Crystal; Symmetry; System; Method; Cell volume per atom [Å3/atom]; experiment
CaGa2; #194; -; GGA-PBE; 22; -
Al2PSb; #115; -; PBEsol+D3(BJ); 24; -
Ru2NiGe2Si; #156; -; GGA-PBEsol; 13; -
Pt3Cu; #47; -; GGA-PBE; 15; -
LaHo3N4; #221; -; GGA-PBEsol; 15; -
Si5C4Sn; R3m; at 4.5 GPa; rev-vdW-DF2; 13; -
CuPt-ordered InGaP2; #160; -1.5% isotropic strain within the (0001) plane; MACE-MPA-0 (machine-learned potential); 23; -
orthorhombic CaHfO3; -; +0.5% isotropic strain within the (100) plane; PET-OMat-S (machine-learned potential); 13; -
rutile SnO2; -; +1.5% isotropic strain within the (110) plane; GGA-PBEsol; 13; unstrained SnO2 (P42/mnm): volume = 11.91 Å³/atom (diffraction)
CSi7; P3m1; at 1.5 GPa; PET-OMat-S (machine-learned potential); 18; -
Na2SeO; #187; -; PET-MAD-S 1.6 (machine-learned potential); 19; -
tetragonal HfO2; -; +2.25% isotropic strain within the (001) plane; LDA; 11; unstrained HfO2 (P21/c): volume = 11.53 Å³/atom (diffraction)
face-centered cubic Ir; -; pressure: 15 GPa; rSCAN; 14; Ir (Fm-3m) at ambient pressure: volume = 14.15 Å³/atom (diffraction)
Th2P2SeS; #11; -; r²SCAN; 23; -
RbCa4AsO3; #187; +1.6% strain applied along the [0001] axis; PET-OMat-S (machine-learned potential); 25; -
ZrTi2VSi4; Pmm2; at 8 GPa; GGA-PBEsol; 14; -
CuAlTi2O6; #146; -1.2% isotropic strain within the (0001) plane; r²SCAN; 10; -
Pb2ZrTiO6; R3m; -; GGA-PBEsol; 13; -
HfMoN2; #156; -0.8% isotropic strain within the (0001) plane; MACE-MPA-0 (machine-learned potential); 11; -
In6N5P; #156; -; PET-MAD-S 1.6 (machine-learned potential); 17; -
Zn2PF; P-6m2; -; PBE+D3(BJ); 17; -
GdNi4Cd2; #140; -; PBE+U; 17; -
InFeO2; #70; -; PBE+U; 13; -
Ti; #225; -; PET-OMAD-S (machine-learned potential); 17; Ti (P63/mmc): volume = 17.64 Å³/atom (diffraction)